{"formula": "GaIn₃S₃Se₃", "sg": "#146", "xc": "DFT-r2SCAN", "ΔHf [eV atom⁻¹]": -0.6}
{"formula": "CdSiPAs", "sg": "I212121", "xc": "DFT-PBEsol", "remark": "without LO-TO splitting", "highest Γ-point phonon frequency [cm-1]": 458}
{"formula": "BaAg3Ge", "sg": "I4mm", "xc": "DFT-HSE06", "frequency of the lowest Γ-point optical mode (negative values denote imaginary frequencies) [cm-1]": 10.10}
{"formula": "Sn₃Ge₂Te₁₀", "sg": "#164", "xc": "r2SCAN+rVV10", "remark": "doubtful: it relaxed to a cell whose proportions differ from the given one's by over 8%", "ΔHf [eV atom⁻¹]": -0.1}
{"formula": "Zn₂CdMgS₄", "sg": "#121", "xc": "DFT-HSE06", "calculated Eg (direct) [eV]": 3.227}
{"formula": "PbZnAg₂S₄", "sg": "#82", "xc": "GAM", "ΔHf [eV atom⁻¹]": -0.2}
{"formula": "NiAs-type barium oxide", "case": "-2% (112̄0) biaxial strain", "xc": "MACE-MPA-0 (machine-learned potential)", "average volume per atom [Å³/atom]": 21}
{"formula": "AlIn₃PAs₃", "sg": "#160", "xc": "PBEsol+SOC", "calculated band-gap energy [eV]": 0.2}
{"formula": "Ag₅Ti₃", "sg": "#38", "xc": "WC", "near-Fermi-level density of states (DOS, window half-width ≈ 0.4 eV) [states/eV per atom]": 0.938, "spin polarization around the Fermi energy [%]": 8.05, "largest atomic spin magnetic moment [μ_B]": 1.143, "mixing energy relative to Ti and Ag in the P63/mmc structure [meV/atom]": 71.47}
{"formula": "Y2PtAg", "sg": "P4/mmm", "xc": "HISS", "near-Fermi-level density of states (DOS, window half-width ≈ 0.2 eV) [states/eV per atom]": 0.531, "average band velocity magnitude at EF [10⁵ m/s]": 7.171}
{"formula": "Y₄MgCaO₈", "sg": "#38", "xc": "DFT-r2SCAN", "remark": "doubtful: the cell and its end members may not have kept one structure", "formation energy referenced to the Cmcm phases of CaY₂O₄ and MgY₂O₄ [meV/atom]": 3.251}
{"formula": "aluminum niobate (AlNbO₄)", "sg": "#30", "xc": "DFT-HSE06", "calculated Eg (direct) [eV]": 5.024}
{"formula": "Cu2AgAl3", "sg": "P4/mmm", "xc": "DFT-PBEsol", "ΔHf [eV atom⁻¹]": -0.1}
{"formula": "NbZnF₆", "sg": "#149", "xc": "DFT-PBEsol", "average volume per atom [Å³/atom]": 13}
{"formula": "calcium carbide (CaC₂)", "sg": "#136", "xc": "DFT-HSE06", "calculated Eg (direct) [eV]": 3.560}
{"formula": "ScZrCu6", "sg": "P4/mmm", "xc": "DFT-r2SCAN", "near-Fermi-level density of states (DOS, window half-width ≈ 0.2 eV) [states/eV per atom]": 0.798}
{"formula": "GaAl2PAs2", "sg": "P3m1", "case": "at 2 GPa", "xc": "DFT (LDA)", "calculated band-gap energy [eV]": 1.1}
{"formula": "cesium hexachloroantimonate (CsSbCl₆)", "sg": "#148", "xc": "HISS", "average volume per atom [Å³/atom]": 32}
{"formula": "Al₃NiAg₂", "sg": "#123", "case": "with the lattice vectors of Rh₂NiAl₃", "xc": "r2SCAN+rVV10", "near-Fermi-level density of states (DOS, window half-width ≈ 0.2 eV) [states/eV per atom]": 0.166}
{"formula": "Al₂AuPd₃Mg₄", "sg": "#5", "xc": "MACE-MPA-0 (machine-learned potential)", "ΔHf [eV atom⁻¹]": -0.6}
{"formula": "aluminum nitride (AlN)", "sg": "#160", "xc": "MEAM (force field)", "average volume per atom [Å³/atom]": 10, "experimental value": "AlN (P63mc): volume 10.43 Å³/atom (diffraction)"}
{"formula": "Ag2HgSnS2TeSe", "sg": "P1", "xc": "r2SCAN+D3(BJ)", "formation energy referenced to the C2 phases of Ag₂HgSnS₂Se₂ and Ag₂HgSnS₂Te₂ [meV/atom]": 1.686}
{"formula": "MgCd3STe3", "sg": "P3m1", "xc": "DFT-PBEsol", "average volume per atom [Å³/atom]": 31}
{"formula": "cesium cyanide (CsCN)", "sg": "#59", "xc": "revPBE0", "calculated band-gap energy [eV]": 7.4}